Computed values

Zr3TiO8 (I-42m) | GGA-PBE | lattice constant a 5.070 Å | length of lattice vector c 10.56 Å | calculated density 5.499 g cm⁻³ | mean distance to the closest neighbouring atom 1.988 Å | shortest Ti–neighbor distance in the first coordination shell 1.859 Å | longest Ti bond length in the first coordination shell 1.859 Å
Al1 Ga1 P1 Sb1 (#156) | DFT-LDA | K0 70 GPa
Pb3 Si5 (#25) | PET-OMat-S (machine-learned potential) | atomic volume 27.5 Å³ per atom
Cd1 Hg1 Se2 (#115), (001) biaxial strain, ε = -1% | revPBE | atomic volume 31.3 Å³ per atom
Co1 O6 Ru1 V2 (#146), (0001) biaxial strain, ε = +2% | HSEsol (remark: doubtful) | maximum atom-resolved spin moment 1.826 Bohr magnetons
Al1 Ga1 Sb2 (#115) | PBE+D4 (remark: without LO-TO splitting) | maximum zone-center phonon frequency (no LO-TO splitting) 328 cm-1
D022 NbPd3 (I4/mmm), +1.6% biaxial strain in the (100) plane | AM05 | calculated VBM–CBM gap 0.00 eV
Mn1 P1 Te3 (#5) | LDA+U | net magnetization 0.02 μB/atom
magnesite (MgCO3) (#167), +3.6% [11-20] uniaxial strain, lateral dimensions fixed | PET-OMat-S (machine-learned potential) | strain energy per atom 8.714 meV/atom | stress along the uniaxial loading direction (positive for tension) 7.482 GPa
In1 Ni1 O4 Sc1 (#107) | GGA-PBEsol | net magnetization 0.07 μB/atom
Pb2ZrTiO6 (P4mm), -0.8% biaxial strain in the (001) plane | PET-OMAD-S+D3(BJ) (machine-learned potential) | atomic volume 13.0 Å³ per atom
B31 NiSi, +2% uniaxial deformation along [001] | GGA-PBE | atomic volume 12.3 Å³ per atom; vs experiment: unstrained NiSi (Pnma): volume 12.10 Å³/atom (diffraction)
Cd1 Mg1 O4 Zn2 (#156), (0001) biaxial strain, ε = -1% | HSE06@PBE | calculated lowest direct bandgap 1.818 eV
alpha-Zr2N2S, ε_biax = +2.4% in the (11-20) plane, all other strains zero | GGA-PBEsol (remark: without LO-TO splitting) | maximum zone-center phonon frequency (no LO-TO splitting) 560 cm-1
Al4 As1 P1 Sb2 (#156) | GGA-PBE | electron effective mass 0.21 m0
delta-TiCu, +3.6% [100] uniaxial strain, lateral dimensions fixed | r2SCAN meta-GGA | N(E) within ~0.2 eV of EF 1.286 states/eV per atom | average band velocity magnitude at EF 3.686 10⁵ m/s | strain energy per atom 7.016 meV/atom | stress along the uniaxial loading direction (positive for tension) 4.097 GPa
PbZnSe2 (R-3m) | SevenNet-l3i5 (machine-learned potential) (remark: without LO-TO splitting) | maximum zone-center phonon frequency (no LO-TO splitting) 148 cm-1
Al3 Cu1 (#65) | r2SCAN meta-GGA | atomic volume 14.6 Å³ per atom
wurtzite MgTe (P63mc) | MACE-MPA-0 (machine-learned potential) | K0 34 GPa
HfSnSe4 (P-3m1), +1.6% biaxial strain in the (0001) plane | GLLB-SC | electron effective mass 0.42 m0
Pb2 Se1 Te1 (#6), ε_biax = +3% in the (010) plane, all other strains zero | r2SCAN meta-GGA | mean distance to the closest neighbouring atom 3.049 Å | shortest Se–neighbor distance in the first coordination shell 2.936 Å | longest Se bond length in the first coordination shell 3.566 Å
C1 N2 Zr3 (#164), +2.25% [1-100] uniaxial strain, lateral dimensions fixed | GGA-PBEsol | mean distance to the closest neighbouring atom 2.291 Å | shortest Zr–neighbor distance in the first coordination shell 2.280 Å | longest Zr bond length in the first coordination shell 2.369 Å
Fe1 Mg1 O2 (#47), (001) biaxial strain, ε = -0.5% | GGA-PBE (remark: doubtful) | N(E) within ~0.4 eV of EF 0.649 states/eV per atom
Ag1 Cs1 O1 (#139), (001) biaxial strain, ε = -1% | HSE06 hybrid DFT | calculated lowest direct bandgap 2.784 eV
C1 Nb2 (#164), at p = 3 GPa | GGA-PBE | N(E) within ~0.2 eV of EF 0.455 states/eV per atom | average band velocity magnitude at EF 2.996 10⁵ m/s | unscreened plasma energy in the basal plane 2.982 eV | ρ0λ averaged over transport directions 21.30 10⁻¹⁶ Ω m² | in-plane ρλ product 21.89 10⁻¹⁶ Ω m² | bulk resistivity × MFP, c direction 20.23 10⁻¹⁶ Ω m²
Ca3 O9 Sn1 Zr2 (#123), at p = 3 GPa | PET-OMat-S (machine-learned potential) | atomic volume 13.7 Å³ per atom
thortveitite (Sc2Si2O7) (C2/m) | GGA-PBEsol | K0 167 GPa
Al1 Cs1 O2 (#227), (001) biaxial strain, ε = +2% | GGA-PBEsol | calculated density 4.694 g cm⁻³ | mean distance to the closest neighbouring atom 2.153 Å | shortest Al–neighbor distance in the first coordination shell 1.767 Å | longest Al bond length in the first coordination shell 1.767 Å | (001) out-of-plane strain -2.520 %
As4 Ga2 P1 Sb3 (#160) | PET-OMat-S (machine-learned potential) (remark: doubtful: the cells may differ in a second way, such as a distortion that only some of them made, so their differences needn't come from the stated change) | minimum optical phonon frequency ω_min at the Γ point (imaginary modes negative) 23.41 cm-1
TiNbC2 (P4/mmm), at 4.5 GPa | GGA-PBE | atomic volume 10.6 Å³ per atom
V2Sn2S7Se (P3m1), +1% uniaxial strain along [11-20] | PBE+D3(BJ) | net magnetization 0.17 μB/atom
C3 Hf1 Ta2 (#139) | r2SCAN meta-GGA | atomic volume 11.5 Å³ per atom